Calculated properties

Ca2FeRu3Si2P2 [Iba2] / mBEEF (remark: doubtful: it includes the strain energy of another functional's geometry) / heat of formation: -0.74 eV atom⁻¹
CuCdAlSe3 [No. 8] / revTPSS (remark: doubtful: it includes the strain energy of another functional's geometry) / heat of formation: -0.54 eV atom⁻¹
FeNiAl2 [No. 123] / r²SCAN-L / heat of formation: -0.51 eV atom⁻¹; vs measured: AlFe0.5Ni0.5 (alloy, Pm-3m): formation enthalpy -89 kJ/mol (high-temperature direct synthesis calorimetry)
PbZn4S3Se2 [No. 44] / DFT (PBEsol) / heat of formation: -0.62 eV atom⁻¹
Rb2AgBr7 [I4/mmm] / DFT (r2SCAN) / heat of formation: -1.04 eV atom⁻¹
Hg2SiTe4 [No. 1] / TM (remark: doubtful: it includes the strain energy of another functional's geometry) / heat of formation: -0.03 eV atom⁻¹
InSbSe2Te [No. 156] / DFT (LDA) / heat of formation: -0.33 eV atom⁻¹
Ag2AuSb4 [No. 12] / DFT (LDA) / heat of formation: 0.14 eV atom⁻¹
CaTl2Bi2 [No. 139] / r²SCAN-L (remark: doubtful: it includes the strain energy of another functional's geometry) / heat of formation: -0.23 eV atom⁻¹
MgSn2Sb2 [No. 166] / DFT (PBEsol) / heat of formation: -0.13 eV atom⁻¹
VCoFe [P4/nmm] / DFT (PBEsol) / heat of formation: -0.10 eV atom⁻¹
Pb4GeSe4Te [No. 160] / DFT (PBEsol) / heat of formation: -0.44 eV atom⁻¹
HfNb2AlC2 [No. 194] / DFT (PBEsol) / heat of formation: -0.75 eV atom⁻¹
Mn4GeC2As [No. 187] / hybrid DFT (HSE06) (remark: doubtful) / heat of formation: 0.23 eV atom⁻¹
Co2Rh3Pt2 [C2/m] / hybrid DFT (HSE06) / heat of formation: -0.26 eV atom⁻¹
rutile TiO2 [P42/mnm] / hybrid DFT (HSE06) / heat of formation: -3.23 eV atom⁻¹; vs measured: formation enthalpy -218 kcal/mol, or -3.15 eV/atom (rutile)
TlInAl2Po4 [P4/mcc] / rSCAN (remark: doubtful: it includes the strain energy of another functional's geometry) / heat of formation: -0.31 eV atom⁻¹
CrCu5 [No. 65] / PET-OMat-S (machine-learned potential) / heat of formation: 0.15 eV atom⁻¹
KCd2F5 [No. 71] / PET-MAD-S 1.6 (machine-learned potential) / heat of formation: -2.63 eV atom⁻¹
IrPd7 [Fm-3m] / RPA@r²SCAN (remark: doubtful: it includes the strain energy of another functional's geometry) / heat of formation: 0.05 eV atom⁻¹
PdNi2AgIn2 [No. 65] / PET-OMat-S (machine-learned potential) / heat of formation: -0.07 eV atom⁻¹
Cd4Hg3S6Se [R3m] / DFT (r2SCAN) / heat of formation: -0.54 eV atom⁻¹
NaBaHgSb [No. 216] / PET-OMat-S+D3(BJ) (machine-learned potential) / heat of formation: -0.68 eV atom⁻¹
Rb2Te5 [No. 12] / hybrid DFT (HSE06) / heat of formation: -0.60 eV atom⁻¹
SrAg3 [No. 59] / DFT (PBEsol) / heat of formation: -0.17 eV atom⁻¹
Hf5Al4 [No. 193] / DFT (PBEsol) / heat of formation: -0.33 eV atom⁻¹
ordered Zn0.2Hg0.8S0.2Te0.8 [No. 44] / PET-OMAD-S (machine-learned potential) / heat of formation: -0.20 eV atom⁻¹
Ni9AlSn2 [No. 139], I4/mmm-ordered, unlike-pair fraction 67% / DFT (r2SCAN) / heat of formation: -0.22 eV atom⁻¹
palmierite-type Ba3Nb2O8 / DFT (PBEsol) / heat of formation: -2.96 eV atom⁻¹
Sr2RhZn [No. 11] / DFT (PBEsol) / heat of formation: -0.27 eV atom⁻¹
Sc2CI2 [R-3m], started as R-3m / rev-vdW-DF2 / heat of formation: -1.19 eV atom⁻¹
Fe5B2Ga [No. 140] / DFT (PBEsol) / heat of formation: -0.25 eV atom⁻¹